DFT results

| Crystal | Symmetry | Case | Functional | Remark | Highest Γ-point phonon frequency [cm-1] | observed |
|---|---|---|---|---|---|---|
| Li2Cu3F6 | C2/m | - | SevenNet-0 (machine-learned potential) | without LO-TO splitting | 478 | - |
| Ti2MoN3 | P-3m1 | - | SevenNet-0 (machine-learned potential) | without LO-TO splitting | 485 | - |
| ordered In0.5Ga0.5Bi | R-3m | - | PET-MAD-S 1.6 (machine-learned potential) | without LO-TO splitting | 104 | - |
| α-B | R-3m | - | PBEsol | without LO-TO splitting | 1183 | - |
| LaPd2Si2 | I4/mmm | - | PBE | without LO-TO splitting | 359 | - |
| rutile SnO2 | P42/mnm | - | PET-OMat-S (machine-learned potential) | without LO-TO splitting | 703 | highest zone-centre phonon 777 cm⁻¹ (rutile, single crystal, B2g mode) |
| ZrSiO4 | Cmmm | - | PBE | without LO-TO splitting | 813 | ZrSiO4 (zircon, tetragonal, I41/amd): highest zone-centre phonon 1008 cm⁻¹ (Raman spectroscopy) |
| ReMoWSe9 | P3m1 | - | PET-MAD-S 1.6 (machine-learned potential) | without LO-TO splitting | 307 | - |
| AlCu | Pmmn | +2.4% biaxial strain in the (010) plane | PBE | without LO-TO splitting | 316 | - |
| zinc-blende InP | F-43m | - | PET-OMat-S+D3(BJ) (machine-learned potential) | without LO-TO splitting | 296 | highest zone-centre phonon 306.9 cm⁻¹ (zinc blende (B3), confocal micro-Raman) |
| LaTaO4 | P-4m2 | on the lattice of YTaO4 | SevenNet-0 (machine-learned potential) | doubtful; without LO-TO splitting | 706 | unstrained LaTaO4 (P21/c): highest zone-centre phonon 832 cm⁻¹ (polycrystal, 97.5% dense, infrared reflectivity fit) |
| TiTaRu2 | Fm-3m | at 6 GPa | PBE | without LO-TO splitting | 223 | - |